{"formula": "BaCuSi₂ (barium copper silicide)", "sg": "Cmcm, no. 63", "xc": "hybrid DFT (HSE06)", "computed energy gap [eV]": 0.00}
{"formula": "Zr3Ti3CN2", "sg": "P-31m", "case": "2 + 2 superlattice", "xc": "MACE-MPA-0 (machine-learned potential)", "mean atomic volume [Å³ per atom]": 14.6}
{"formula": "intermetallic MoWCo₈Pt₂", "sg": "P-4m2, no. 115", "case": "1:1 superlattice", "xc": "EAM (force field)", "bulk modulus B [GPa]": 218}
{"formula": "CsAuSe₂ (cesium gold selenide)", "sg": "P4/mbm, no. 127", "xc": "MACE-MPA-0 (machine-learned potential)", "mean atomic volume [Å³ per atom]": 35.1}
{"formula": "intermetallic In₂Cu₅Ir₅", "sg": "P2/m, no. 10", "case": "1:1 superlattice", "xc": "DFT-PBEsol", "mean density of states in a window of roughly ±0.4 eV centred on E_F [states/eV per atom]": 1.087}
{"formula": "intermetallic LaYRh₂In₄", "sg": "C2/m, no. 12", "case": "2:2 superlattice", "xc": "DFT (r2SCAN)", "formation enthalpy [eV per atom]": -0.75}
{"formula": "Hf4S2Se5Te", "sg": "P3m1", "xc": "HSE06+D3(BJ)", "mean density of states in a window of roughly ±0.4 eV centred on E_F [states/eV per atom]": 0.124}
{"formula": "YCu4In", "sg": "F-43m", "xc": "MS-B86bl", "computed energy gap [eV]": 0.00}
{"formula": "Sr₂SiGeO₆", "sg": "P4/mmm, no. 123", "case": "1:1 superlattice", "xc": "SCAN", "m_h* (harmonic average over directions) [m0]": 0.941, "median optical transition energy [eV]": 11.26}
{"formula": "TbYCuInC", "sg": "Pmmm", "case": "1 + 1 superlattice", "xc": "DFT-PBEsol", "mean density of states in a window of roughly ±0.4 eV centred on E_F [states/eV per atom]": 1.790, "spin polarization around the Fermi energy [%]": -60.85, "maximum local spin moment [μB]": 5.884}
{"formula": "GeS₂", "sg": "I-42d, no. 122", "experimental value": "GeS2 (P21/c): formation enthalpy -125 kJ/mol (at 298 K, by fluorine bomb calorimetry)", "xc": "WC", "formation enthalpy [eV per atom]": -0.33}
{"formula": "Ag₂PbSe₃ (silver lead selenide)", "sg": "Cmc2₁, no. 36", "xc": "AM05", "remark": "doubtful: it includes the strain energy of another functional's geometry", "formation enthalpy [eV per atom]": -0.09}